ScAlN2 (R3m) was studied in DFT-PBEsol (remark: without LO-TO splitting), where its highest-frequency Γ mode without LO–TO splitting equals 687 cm-1.

Within DFT-PBEsol, Sc2AlN3 (I4/mmm) (+1% biaxial strain in the (001) plane) is found to have a calculated smallest direct gap of 0.326 eV.

BaAu2BP (I4mm) was studied in r2SCAN+D3(BJ)-ATM, where its density of electronic states g(E) within roughly 0.2 eV on either side of the Fermi level equals 0.282 states/eV per atom.

Ag3BiTe4 (C2/m) was studied in PET-OMAD-S (machine-learned potential), where its E_f equals -0.05 eV atom⁻¹.

Within DFT-HSE06, RbZnP (P63/mmc) (on the lattice of KZnP) is found to have a calculated electronic band gap of 1.68 eV.

CsLiCdSe2 (I-4m2) was studied in DFT-r2SCAN, where its electron effective mass m* equals 0.22 m_0.

Within DFT (LDA), Ba2GeI6 (R-3m) is found to have an E_f of -1.55 eV atom⁻¹.

Within DFT-r2SCAN, PbHg5S2Te4 (P3m1) is found to have an E_f of -0.17 eV atom⁻¹.

alpha-ThSi2-type LaGe2 (I41/amd) (+1.5% uniaxial strain along [001], other dimensions held) was studied in DFT-r2SCAN, where its ⟨d_NN⟩ equals 2.805 Å, its shortest center-to-vertex distance in the Ge coordination polyhedron equals 2.554 Å and its maximum distance from Ge to its first-shell neighbors equals 2.589 Å.

Within HSEsol, HfCuIn (P63mc) is found to have a density of electronic states g(E) within roughly 0.2 eV on either side of the Fermi level of 0.179 states/eV per atom.

FePdPt2 (P4/mmm) (-1.5% uniaxial strain along [110]) was studied in DFT-HSE06, where its calculated electronic band gap equals 0.00 eV.

Ga3P2As (I-4m2) (-3% biaxial strain in the (001) plane) was studied in DFT-PBEsol (remark: without LO-TO splitting), where its highest-frequency Γ mode without LO–TO splitting equals 382 cm-1.

Ag3Ga3S3Te2Se (P31m) (on the lattice of In3Ga3S3Te2Se) was studied in rVV10 (remark: doubtful: a control may not isolate what it is meant to, or may not be quite as described; without LO-TO splitting), where its highest-frequency Γ mode without LO–TO splitting equals 243 cm-1.

Within DFT-HSE06, HfMoGa (Imma) is found to have an E_f of -0.36 eV atom⁻¹.

Ir2PdAl3 (P4/mmm) was studied in DFT-HSE06, where its density of electronic states g(E) within roughly 0.2 eV on either side of the Fermi level equals 0.140 states/eV per atom.

FePt2Ni (P4/mmm) (+0.5% biaxial strain in the (001) plane) was studied in DFT (LDA), where its net magnetic moment μ equals 1.12 μB per atom.

Within DFT-PBEsol, B3As2Sb (P3m1) (-1.5% biaxial strain in the (10-10) plane) is found to have a strain energy E_s of 7.065 meV per atom and a mean in-plane stress (negative in compression) of -4.993 GPa.

ScNiF6 (R-3) was studied in DFT-PBEsol (remark: doubtful), where its lowest ω_opt(Γ) (< 0 if imaginary) equals 65.27 cm-1.

HfNb2Mo3 (Cmmm) was studied in MACE-MPA-0 (machine-learned potential), where its Voigt–Reuss–Hill shear modulus equals 58.54 GPa, its Hill-averaged Young's modulus equals 161.7 GPa, its isotropic Poisson ratio (VRH) equals 0.381, its polycrystalline P-wave velocity equals 5.432 km/s, its aggregate shear-wave velocity V_S equals 2.380 km/s and its θ_D from elastic constants equals 308.4 K.

As measured, CrTe2 (P-3m1) has a saturation moment per atom of 0.7 μB (magnetisation). CrTe2 (chromium ditelluride) (Pa-3) was studied in DFT-r2SCAN, where its net magnetic moment μ equals 0.99 μB per atom.

Nb2V3Al (R-3m) (+2.4% biaxial strain in the (11-20) plane) was studied in DFT-PBEsol (remark: without LO-TO splitting), where its highest-frequency Γ mode without LO–TO splitting equals 426 cm-1.

CaLi2SiSTe3 (Cm) was studied in PET-OMat-S (machine-learned potential), where its E_f equals -0.92 eV atom⁻¹.

Within DFT-HSE06, Cu3ZnGa2 (P4/mmm) is found to have an E_f of -0.08 eV atom⁻¹.

Hg2Te2Se3S (Cm) (-1.5% biaxial strain in the (001) plane) was studied in PET-OMat-S+D3(BJ) (machine-learned potential) (remark: without LO-TO splitting), where its highest-frequency Γ mode without LO–TO splitting equals 277 cm-1.

Ti8CN (Fm-3m) was studied in SevenNet-l3i5 (machine-learned potential), where its volume equals 14.8 A^3/atom.

Within DFT-PBEsol, Ba4Ag (Pm-3m) is found to have a volume of 54.6 A^3/atom.

Ag2PbS2Te (Imm2) was studied in SCAN, where its density of electronic states g(E) within roughly 0.2 eV on either side of the Fermi level equals 0.097 states/eV per atom.

Within TASK, YSF (Pnma) (-3% biaxial strain in the (001) plane) is found to have a calculated electronic band gap of 4.23 eV.

Ag2HgSnS2TeSe (P1) was studied in MACE-MPA-0 (machine-learned potential), where its volume equals 28.6 A^3/atom.

Within DFT-r2SCAN, Mg3Cd2ZnS6 (P-4m2) is found to have a density of 3.343 g/cm³, a ⟨d_NN⟩ of 2.442 Å, a unit-cell parameter a of 4.019 Å, a unit-cell parameter c of 17.08 Å and a mean bond length between the S site and its 4 nearest neighbours of 2.464 Å.

BaSrAuO2I (C2/m) was studied in r2SCAN+D4 (remark: doubtful: it includes the strain energy of another functional's geometry), where its ΔE_mix vs. R-3m Ba2AuO2I and R-3m Sr2AuO2I equals 5.467 meV per atom.

Within DFT-PBEsol, Hf2CoZnGe2 (P3m1) is found to have a (ρλ)_ab of 17.32 10⁻¹⁶ Ω m², a ρ_0 × λ (∥ c) of 26.39 10⁻¹⁶ Ω m², an isotropic Poisson ratio (VRH) of 0.286, a polycrystalline P-wave velocity of 4.704 km/s, an aggregate shear-wave velocity V_S of 2.575 km/s and a θ_D from elastic constants of 341.7 K.